Calculated properties

- TmAsS (#62): r²SCAN (remark: 4f levels left out) theoretical band gap 0.00 eV
- CsIn$_{3}$Sb$_{2}$Te$_{2}$ (#119): G0W0 with spin-orbit coupling theoretical band gap 0.84 eV
- KTl$_{6}$In$_{7}$S$_{14}$ (#148): HSE theoretical band gap 1.51 eV
- B$_{2}$F$_{4}$ (#14): HSE06+D3 theoretical band gap 6.72 eV
- ZnBe4Se5 (I-4): r²SCAN theoretical band gap 3.20 eV
- In4Sn2RuSi2O9 (I4/mmm): r2SCANh theoretical band gap 2.01 eV
- GaCr(BO3)2 (R-3): r²SCAN theoretical band gap 3.20 eV
- HfCo5 (F-43m): r²SCAN theoretical band gap 0.00 eV
- orthorhombic perovskite TlCaCl3 (Pnma): r2SCAN+rVV10 theoretical band gap 3.76 eV
- PtS$_{2}$ (#227): HSE theoretical band gap 2.11 eV [observed: PtS2 (P-3m1): band gap = 0.95 eV]
- NaLuF4 (P4/nbm): HSE theoretical band gap 9.10 eV
- KBaHfTaO$_{6}$ (#216): DD-RSH-CAM with spin-orbit coupling theoretical band gap 5.42 eV
- Ti$_{4}$GaN$_{2}$ (#63): r²SCAN theoretical band gap 0.00 eV
- Rb$_{2}$NaIn$_{3}$Te$_{6}$ (#72): r2SCAN+rVV10 theoretical band gap 1.22 eV
- KCuCrO$_{4}$F (#33): HSE theoretical band gap 3.02 eV
- NbON (#29): r²SCAN theoretical band gap 1.63 eV [observed: NbON (P21/c): optical gap = 2.1 eV (at an unstated temperature, on a film)]
- BaPb4O5 (P4/n): HSE theoretical band gap 2.82 eV
- Li$_{2}$MgCdBi$_{2}$ (#115): HSE (remark: without spin-orbit coupling) theoretical band gap 0.35 eV
- β-GaS: DD-RSH-CAM with spin-orbit coupling theoretical band gap 2.49 eV [observed: band gap = 2.5 eV]
- YTa$_{2}$NbO$_{6}$ (#8): HSE theoretical band gap 0.63 eV
- Cs$_{2}$CrH$_{5}$ (#123): HSE theoretical band gap 3.55 eV
- Hf(CN$_{2}$)$_{2}$ (#70): HSE theoretical band gap 3.62 eV
- GeSb$_{4}$Te$_{6}$I$_{2}$ (#20): HSE theoretical band gap 0.56 eV
- MgBe$_{2}$Te$_{3}$ (#9): HSE theoretical band gap 2.76 eV
- LiPd$_{2}$H$_{4}$ (#63): r²SCAN theoretical band gap 0.00 eV
- La2BiV3O12 (C2/c): r²SCAN theoretical band gap 3.12 eV
- Cs$_{2}$PbSi (#112): HSE theoretical band gap 1.31 eV
- CuInTe2 (I-42d): HSE theoretical band gap 1.03 eV [observed: band gap = 0.95 eV]
- CoBe$_{7}$ (#225): r²SCAN theoretical band gap 0.00 eV
- Cd$_{3}$InS$_{4}$ (#121): GGA-PBEsol theoretical band gap 0.00 eV
- MgGe2Te2 (P-3m1): r2SCAN+rVV10 theoretical band gap 0.00 eV
- CaTa$_{2}$O$_{4}$ (#57): HSE theoretical band gap 2.13 eV